Simulation summary

alpha-SnSe (Pnma, #62) | rev-vdW-DF2 | energy of formation: -0.47 eV per atom [experiment: formation enthalpy = -88.7 kJ/mol (298.15 K)]
1T-CrTe₂ (P-3m1, #164) | rev-vdW-DF2 | energy of formation: -0.15 eV per atom
ordered Hf₀.₅Zr₀.₅O₂ (P2₁2₁2₁, #19) | GGA-PBE (remark: doubtful: it includes the strain energy of another functional's geometry) | energy of formation: -3.52 eV per atom
ordered Hf₀.₅Ti₀.₅Si₂ (P2/c, #13) | GGA-PBE (remark: doubtful: it includes the strain energy of another functional's geometry) | energy of formation: -0.52 eV per atom
FeB-type TiSi | GGA-PBE (remark: doubtful: it includes the strain energy of another functional's geometry) | energy of formation: -0.76 eV per atom [experiment: formation enthalpy = -39.2 kcal/mol (298 K)]
FeMoPSb (Pm, #6) | WC (remark: doubtful: it includes the strain energy of another functional's geometry) | energy of formation: -0.22 eV per atom
HfTaC₂ (P4/mmm, #123) | GGA-PBE (remark: doubtful: it includes the strain energy of another functional's geometry) | energy of formation: -0.87 eV per atom
Ni₂GaSb (Pmn2₁, #31) | GGA-PBEsol | energy of formation: -0.29 eV per atom
Na12O4BrClI2 (I4/mmm) | MACE-MPA-0 (machine-learned potential) | energy of formation: -1.45 eV per atom
NiCuAl (Imm2, #44) | LDA (remark: doubtful: it includes the strain energy of another functional's geometry) | energy of formation: -0.35 eV per atom
Li₅ReO₆ (C2/m, #12) | SevenNet-0 (machine-learned potential) | energy of formation: -1.98 eV per atom
RhCoAl2 (P4/mmm) | r²SCAN (remark: doubtful: it includes the strain energy of another functional's geometry) | energy of formation: -0.87 eV per atom
Ta₂O₅ (Cmmm, #65) | PW91 (remark: doubtful: it includes the strain energy of another functional's geometry) | energy of formation: -2.94 eV per atom [experiment: Ta2O5 (phase not stated): formation enthalpy = -2040 kJ/mol (298 K)]
gamma-TiCu (P4/nmm, #129) | PET-OMat-S (machine-learned potential) | energy of formation: -0.15 eV per atom [experiment: formation enthalpy = -22.2 kJ/mol (powder, calorimetry)]
ordered Si₀.₅Ge₀.₅ (P1, #1) | LDA | energy of formation: 0.16 eV per atom
K₂AuSb (Cmcm, #63) | GGA-PBE | energy of formation: -0.52 eV per atom
TiCoCuAl (Pmm2, #25) | r²SCAN | energy of formation: -0.16 eV per atom
Ca₃Ag₃AsP₂ (P-62m, #189) | AM05 | energy of formation: -0.79 eV per atom
TaWGe₂Si₂ (Cm, #8) | LDA (remark: doubtful: it includes the strain energy of another functional's geometry) | energy of formation: -0.29 eV per atom
TiGe₂O₆ (C2, #5) | MACE-MPA-0+D3(BJ) (machine-learned potential) | energy of formation: -2.26 eV per atom
M'-YTaO₄ (P2/c, #13) | GGA-PBEsol (remark: doubtful: it includes the strain energy of another functional's geometry) | energy of formation: -3.37 eV per atom [experiment: formation enthalpy = -2067 kJ/mol (M' monoclinic, powder, 298 K, oxide melt solution calorimetry with literature oxide enthalpies)]
LaSnPb₂ (P4/mmm, #123) | GGA-PBE | energy of formation: -0.50 eV per atom
Sr₃CdFe₂O₆ (C2/m, #12) | vdW-DF-cx | energy of formation: -2.17 eV per atom
ordered Ta₀.₅Nb₀.₅N (P-6, #174) | vdW-DF-cx (remark: doubtful: it includes the strain energy of another functional's geometry) | energy of formation: -1.38 eV per atom
ZrP2 (Pnma) | MACE-MPA-0 (machine-learned potential) | energy of formation: -0.94 eV per atom
HfSiO₄ (Cmmm, #65) | MACE-MPA-0 (machine-learned potential) | energy of formation: -3.10 eV per atom [experiment: HfSiO4 (I41/amd): formation enthalpy = -2050 kJ/mol (powder, 298 K, drop solution calorimetry)]
willemite-II Si3N4 (I-43d) | MACE-MPA-0 (machine-learned potential) | energy of formation: -1.05 eV per atom [experiment: Si3N4 (β, P63): formation enthalpy = -827.8 kJ/mol]
Cd2TiSnO6 (R3) | LDA (remark: doubtful: it includes the strain energy of another functional's geometry) | energy of formation: -2.13 eV per atom
NbWS3Se (Cm) | PBE+D3(BJ) | energy of formation: -0.97 eV per atom
Cd₄Zn₂Se₃Te₃ (Cm, #8) | PET-MAD-S 1.6 (machine-learned potential) | energy of formation: -0.67 eV per atom
ordered GeS₀.₅Se₀.₅ (P2₁/m, #11) | GGA-PBEsol (remark: doubtful: it includes the strain energy of another functional's geometry) | energy of formation: -0.23 eV per atom
Zr12MnNiTe4 (P-62m) | GGA-PBE | energy of formation: -0.56 eV per atom